Calculated properties

monoclinic La$_{2}$Zn$_{3}$Ga$_{2}$ (space group C2/m) by HSE12 -> theoretical E$_{g}$ 0.00 eV
trigonal titanium disilicide (space group P3$_{2}$12), $\mathrm{Re_{Ti}}$ center, substitution level 1/9 by HSE06 -> DOS within ~0.4 eV of E$_{F}$ 0.254 states/eV per atom
orthorhombic Sc$_{3}$CoAg$_{2}$ (space group Cmmm), $\mathrm{v_{Sc}}^{0}$ center (14-fold site), relative to the pure elements, supercell of 36 atoms by r2SCAN -> ΔE$_{f}$ 1.38 eV
trigonal InGaSSe (space group P3m1) by r2SCAN+D3(BJ)-ATM -> theoretical E$_{g}$ 1.02 eV
La3B4 (space group Immm) by PBEsol (remark: without LO-TO splitting) -> highest phonon wavenumber at q = 0 (without LO–TO splitting) 1131 cm⁻¹
LaAgSb2 (space group P4/nmm) by WC -> theoretical E$_{g}$ 0.00 eV; vs measured: band gap 0 eV (a metal, no gap)
(1 0 0)-oriented tetragonal HfNb$_{2}$Ga$_{2}$ surface (space group P4/mbm), film thickness 17.5 Å by r2SCAN+SOC -> DOS within ~0.2 eV of E$_{F}$ 0.800 states/eV per atom
tetragonal TaMo$_{3}$ (space group P4/mmm), $\mathrm{v_{Mo}}^{0}$ center (site 1 of 4), simulation box of 32 atoms by r2SCAN -> mean outward displacement of first-shell atoms from the defect site -0.036 Å, largest displacement magnitude among host-lattice atoms 0.036 Å